Simulation summary

orthorhombic Cu₂CdGeS₄ by r2SCAN+D4 -> V/N 19.5 Å³ per atom [lab value: volume = 19.85 Å³/atom (diffraction)]